Simulation summary

At the DFT (PBEsol) level, Ga3AlP2As2 in Fmm2 (+3.6% shear strain between [010] and [001]) (remark: doubtful) shows a relative permittivity ε_r (electronic contribution, averaged over directions) of 11.17 and a n_avg (long-wavelength limit, mean over directions) of 3.341.

According to DFT (r2SCAN), ordered Na₀.₂₅K₀.₇₅Br in Cmmm has a relative permittivity ε_r (electronic contribution, averaged over directions) of 2.509 and a n_avg (long-wavelength limit, mean over directions) of 1.584.

In experiments on BeSe (F-43m) at ambient pressure, the electronic permittivity is 6.1. At the PBEsol+D3(BJ) level, B3 BeSe (under an applied pressure of 20 GPa) shows a relative permittivity ε_r (electronic contribution, averaged over directions) of 6.495, a n_avg (long-wavelength limit, mean over directions) of 2.549 and a linear birefringence (e-ray index minus o-ray index) of 0.000.

According to PBEsol+D3(BJ), Li5PSe in P4/mmm (on the lattice of Li5PS) has a relative permittivity ε_r (electronic contribution, averaged over directions) of 6.084, a n_avg (long-wavelength limit, mean over directions) of 2.467 and a linear birefringence (e-ray index minus o-ray index) of 0.010.

According to DFT (PBEsol), KRbLaYTe₂S₂ in P2/m has a relative permittivity ε_r (electronic contribution, averaged over directions) of 5.712 and a n_avg (long-wavelength limit, mean over directions) of 2.390.

At the DFT (PBEsol) level, SrCa₂PbTe₄ in P2/m shows a relative permittivity ε_r (electronic contribution, averaged over directions) of 8.471 and a n_avg (long-wavelength limit, mean over directions) of 2.910.

According to DFT (PBEsol), BeAg₂TiSe₄ in I-42m (lattice fixed to that of BeAg₂TiS₄) (remark: doubtful) has a relative permittivity ε_r (electronic contribution, averaged over directions) of 11.23 and a n_avg (long-wavelength limit, mean over directions) of 3.352.

At the r2SCAN+D3(BJ) level, CsRb2LaI6 in R3 shows a relative permittivity ε_r (electronic contribution, averaged over directions) of 2.801, a n_avg (long-wavelength limit, mean over directions) of 1.673 and a linear birefringence (e-ray index minus o-ray index) of 0.000.

According to DFT (PBEsol), Li₂InGaTe₄ in I-4 (under an applied pressure of 8 GPa) has a relative permittivity ε_r (electronic contribution, averaged over directions) of 8.098, a n_avg (long-wavelength limit, mean over directions) of 2.846 and a linear birefringence (e-ray index minus o-ray index) of 0.022.

At the DFT (PBEsol) level, BaSb₂As₂O₁₁ in R-3m (remark: doubtful) shows a relative permittivity ε_r (electronic contribution, averaged over directions) of 3.672 and a n_avg (long-wavelength limit, mean over directions) of 1.916.

According to DFT (r2SCAN), InGaAlAs₃ in P6₃mc (remark: doubtful) has a relative permittivity ε_r (electronic contribution, averaged over directions) of 10.41 and a n_avg (long-wavelength limit, mean over directions) of 3.227.

According to DFT (PBEsol), Sr₂LaTaSe₆ in R-3 (remark: doubtful) has a relative permittivity ε_r (electronic contribution, averaged over directions) of 10.93 and a n_avg (long-wavelength limit, mean over directions) of 3.307.

At the DFT (PBEsol) level, Mg₄GeTe₃S₂ in Cm (remark: doubtful) shows a relative permittivity ε_r (electronic contribution, averaged over directions) of 14.76 and a n_avg (long-wavelength limit, mean over directions) of 3.842.

At the DFT (PBEsol) level, Sr₂As₂O₂Te₂Se in C2/m (remark: doubtful) shows a relative permittivity ε_r (electronic contribution, averaged over directions) of 16.46 and a n_avg (long-wavelength limit, mean over directions) of 4.058.

According to DFT (PBEsol), ZnGa₂Te₄ in P-42m (lattice fixed to that of ZnAl₂Te₄) (remark: doubtful) has a relative permittivity ε_r (electronic contribution, averaged over directions) of 11.31 and a n_avg (long-wavelength limit, mean over directions) of 3.364.

According to DFT (r2SCAN), Zn₂Cd₃S₃Te₂ in C2 has a relative permittivity ε_r (electronic contribution, averaged over directions) of 6.567 and a n_avg (long-wavelength limit, mean over directions) of 2.563.

According to AK13, Na2ZnSiTe4 in I-4 has a relative permittivity ε_r (electronic contribution, averaged over directions) of 4.931 and a n_avg (long-wavelength limit, mean over directions) of 2.220.

According to r2SCAN+D3(BJ), Rb₂H₂S in C2/c (lattice fixed to that of K₂H₂S) has a relative permittivity ε_r (electronic contribution, averaged over directions) of 3.304 and a n_avg (long-wavelength limit, mean over directions) of 1.818.

According to DFT (PBEsol), Ca₄CdTe₅ in I4/mmm (remark: doubtful) has a relative permittivity ε_r (electronic contribution, averaged over directions) of 8.865 and a n_avg (long-wavelength limit, mean over directions) of 2.977.

At the r2SCAN+D3(BJ)-ATM level, MgGa₄O₇ in C2/c shows a relative permittivity ε_r (electronic contribution, averaged over directions) of 3.215 and a n_avg (long-wavelength limit, mean over directions) of 1.793.

According to GAM, KBa2AsO5 in Immm has a relative permittivity ε_r (electronic contribution, averaged over directions) of 3.928 and a n_avg (long-wavelength limit, mean over directions) of 1.982.

According to DFT (LDA), CsYHgBr₆ in P312 (under an applied pressure of 1 GPa) has a relative permittivity ε_r (electronic contribution, averaged over directions) of 3.653, a n_avg (long-wavelength limit, mean over directions) of 1.911 and a linear birefringence (e-ray index minus o-ray index) of -0.167.

At the DFT (r2SCAN) level, AgCNS in C2/c (remark: doubtful: it relaxed to a cell whose proportions differ from the given one's by over 8%) shows a relative permittivity ε_r (electronic contribution, averaged over directions) of 4.404 and a n_avg (long-wavelength limit, mean over directions) of 2.099.

At the DFT (r2SCAN) level, ordered AgCl₀.₇₅Br₀.₂₅ in I-42m (ε_[001] = -1.5%, uniaxial) shows a relative permittivity ε_r (electronic contribution, averaged over directions) of 3.639 and a n_avg (long-wavelength limit, mean over directions) of 1.908.